Computed values

According to r2SCAN, of the electrons alone, at long wavelengths, tetragonal As<sub>2</sub>K<sub>4</sub>OSr<sub>2</sub> [I4/mmm] has an optical birefringence of 0.131 and a refractive index (RI) of 2.382.
At the r2SCAN+rVV10 level, monoclinic F<sub>6</sub>Pb<sub>2</sub>Sn [P2<sub>1</sub>/m] shows a cell volume per atom of 16 Å³/atom.
Experiment gives O2SY2 (P-3m1) a band gap of 4.8 eV. At the hybrid DFT (HSE06) level, hexagonal O<sub>2</sub>SY<sub>2</sub> shows a calculated E<sub>g</sub> of 4.2 eV.
At the r2SCAN+rVV10 level, trigonal Ag<sub>6</sub>O [P-3m1] shows a solar absorptivity of a planar surface of 23 %, a negative of the ratio of the real to the imaginary part of the permittivity at 633 nm of 2.03, a reflectance at 633 nm of 80 % and a ΔR between polarizations at 633 nm of 4 points.
As measured, BrOSm (P4/nmm) has a formation enthalpy of -941.3 kJ/mol (with estimated heat capacities, at 298 K, by Knudsen effusion). At the r2SCAN+rVV10 level, rhombohedral BrOSm [R-3m] shows an E<sub>form</sub> of -3.2 eV per atom.
At the DFT (r2SCAN) level, KAlMo2O8 [P-4] shows an E<sub>form</sub> of -2.3 eV per atom.
At the hybrid DFT (HSE06) level, CaHgO2 [R-3m] shows a calculated smallest direct gap of 4.31 eV, a calculated fundamental gap including spin–orbit effects of 3.79 eV, a volumetric mass density of 6.48 g/cc and an energy relative to competing phases of -129 meV/atom.
Measurements on LiSn (P2/m) find a resistivity of 30.1 μΩ cm (323 K, electrical conductivity). At the DFT (PBEsol) level, tetragonal LiSn [P4/mmm] shows a bulk resistivity at room temperature of 8 uOhm cm.
At the DFT (r2SCAN) level, monoclinic IrO<sub>6</sub>Pr<sub>2</sub>Sc [P2<sub>1</sub>/c] shows a volumetric mass density of 7.98 g/cc and an energy relative to competing phases of 27 meV/atom.
At the r2SCAN+rVV10 level, LiTlC4 [Immm] shows a net magnetic moment μ of 0.0 μB/atom.
At the r2SCAN+rVV10 level, hexagonal As<sub>3</sub>Cs<sub>2</sub>Mo<sub>3</sub> [P-6m2] shows a maximum Drude plasma frequency of 2.47 eV and a ratio of the highest to the intermediate plasma energy ħω_p of 4.1.
At the hybrid DFT (HSE06) level, orthorhombic As<sub>3</sub>Ba<sub>3</sub>NbO [Pnma] shows a calculated E<sub>g</sub> of 1.6 eV.